DFT results

At the DFT (PBEsol) level, tetragonal PuOF [#129] (remark: doubtful) shows a density of states within about 0.2 eV of the Fermi level of 1.645 states/eV per atom, a spin polarisation near the Fermi level of 100 % and a largest spin moment on one atom of 4.298 μB.
At the LAK level, rhombohedral PtCo3Ga4 [#146] (lattice parameters set to PtPd3Ga4 values) shows a density of states within about 0.2 eV of the Fermi level of 0.418 states/eV per atom, a spin polarisation near the Fermi level of -51.76 % and a largest spin moment on one atom of 1.622 μB.
At the DFT (PBEsol) level, CrPd2Ag [P4/mmm] (at 4 GPa) shows a density of states within about 0.2 eV of the Fermi level of 0.796 states/eV per atom, a mean Fermi velocity of 3.097 10⁵ m/s, a spin polarisation near the Fermi level of 74.40 %, a largest spin moment on one atom of 3.145 μB and an orbital moment of the most magnetic element of 0.007 μB.
At the r2SCAN meta-GGA level, orthorhombic Ni3Fe [#59] (-1% (001) biaxial strain) shows a density of states within about 0.2 eV of the Fermi level of 0.660 states/eV per atom, a spin polarisation near the Fermi level of -62.12 % and a largest spin moment on one atom of 3.057 μB. Experimentally, unstrained Ni3Fe (Pm-3m) has an ordered moment of 2.75 μB (for Fe, neutron diffraction).